MgScNO (P4/mmm) was studied in r²SCAN, where its volume equals 10.6 Å³ per atom.

Ti₄CO (P2/m) was studied in LDA, where its volume equals 12.0 Å³ per atom.

CaZn₄SeTe₄ (Imm2) was studied in r2SCAN+D3(BJ), where its volume equals 29.4 Å³ per atom.

CsNaAg₂Te₂ (P-3m1) was studied in PBEsol, where its volume equals 29.8 Å³ per atom.

Within r2SCAN+D3(BJ)-ATM, Ag₂Rh₅ (I4/mmm) (+1% uniaxial strain along [001]) is found to have a volume of 14.6 Å³ per atom.

Within SCAN+rVV10, Pd₄Se (P-42₁c) (-2% biaxial strain in the (001) plane) is found to have a volume of 15.3 Å³ per atom.

Within PBEsol, Al₂B₃N₅ (I-4m2) (at 2.5 GPa) is found to have a volume of 7.5 Å³ per atom.

Within HSE06, SnSiGe₂ (Pmm2) is found to have a volume of 24.9 Å³ per atom.

Ag₂ZnSnTe₄ (I-4) (+1.5% biaxial strain in the (001) plane) was studied in HSEsol, where its volume equals 31.4 Å³ per atom.

S (P3221) (-0.75% uniaxial strain along [0001]) was studied in HSE06+D3, where its volume equals 26.7 Å³ per atom. As measured, unstrained S (Fddd) has a volume of 25.78 Å³/atom (diffraction).

Within Stillinger-Weber (force field), Cd₅S₄Se (R3m) is found to have a volume of 25.4 Å³ per atom.

HfRu₂TiO₈ (Cmmm) was studied in PBEsol, where its volume equals 10.9 Å³ per atom.

AgSn4 (Ccce) was studied in LDA, where its volume equals 24.6 Å³ per atom.

Within HSE06, Ta₆NiPt₃ (Amm2) (-0.75% biaxial strain in the (100) plane) is found to have a volume of 16.4 Å³ per atom.

Within PET-OMAD-S (machine-learned potential), Ag₂Si (P4/nmm) is found to have a volume of 16.8 Å³ per atom.

TiNiCuAl (F-43m) was studied in rMS-RPBEl, where its volume equals 13.1 Å³ per atom.